A (110) film of intermetallic Hf3RhCu2 (t_film ≈ 9 Å, surface ∥ parent {110}_cubic, outermost Cu → Ag) was studied in HSE03, where its calculated band gap equals 0.00 eV.
Within r²SCAN, the monoclinic intermetallic CrPd2Au6(001) surface in C2/m, #12 (18.2 Å thick film) (remark: not the ground state) is found to have a calculated band gap of 0.00 eV.
Within GGA-PBEsol, the orthorhombic LiSb3O4Cl2(110) surface in Amm2, #38 (5.6 Å thick film) (remark: doubtful: the cell's symmetry or starting geometry may have kept it from a lower structure) is found to have a calculated band gap of 2.16 eV.
Within rev-vdW-DF2, the cubic intermetallic TaWCr2(110) surface in Fm-3m, #225 (4.3 Å thick film) is found to have a calculated band gap of 0.00 eV.
Within HSE, orthorhombic CdAlMo8Ge2C4 in Imm2, #44 is found to have a calculated band gap of 0.00 eV.
the tetragonal sodium mercury tin selenide Na2HgSnSe4(100) surface in I-4, #82 (6.7 Å thick film) was studied in HSE, where its calculated band gap equals 3.03 eV.
Within HSE, the tetragonal intermetallic MnFe4Al3(110) surface in P4/mmm, #123 (7.9 Å thick film) is found to have a calculated band gap of 0.00 eV.
A (001) film of intermetallic Pd2AuCu2 (film thickness ca. 9 Å, Miller indices {110} referred to the underlying tetragonal lattice) was studied in HSE, where its calculated band gap equals 0.00 eV.
the tetragonal Zn3Mg2S4Se(100) surface in I-4m2, #119 (3.9 Å thick film) was studied in r²SCAN, where its calculated band gap equals 3.33 eV.
HfTi7Mo6 in Pm was studied in HSE, where its calculated band gap equals 0.00 eV.
Within WC, the (100) surface of Au3Ag2In in Pmmn (7.2 Å film) is found to have a calculated band gap of 0.00 eV.
Within HISS+SOC, the orthorhombic bismuth aluminum oxide BiAlO3(001) surface in Pcca, #54 (4.9 Å thick film) is found to have a calculated band gap of 3.58 eV.
the trigonal platinum silver telluride Pt2AgTe3(0001) surface in P-3m1, #164 (15.5 Å thick film) was studied in HSE (remark: doubtful), where its calculated band gap equals 0.25 eV.
Experiment gives KGdS2 (R-3m) a band gap of 3.76 eV (doped, band edge in photoluminescence excitation). the rhombohedral potassium gadolinium sulfide KGdS2(11-20) surface in R-3m, #166 (8.1 Å thick film) was studied in HSE, where its calculated band gap equals 3.23 eV.
the monoclinic intermetallic Zr2CoGa(010) surface in P2_1/m, #11 (11.3 Å thick film) was studied in HSE, where its calculated band gap equals 0.00 eV.
When bulk YbVO4 (I41/amd) is measured, the band gap is 3.79 eV (optical absorption). Within HISS, the zircon-type ytterbium vanadate(110) surface (4.9 Å thick film) is found to have a calculated band gap of 5.08 eV.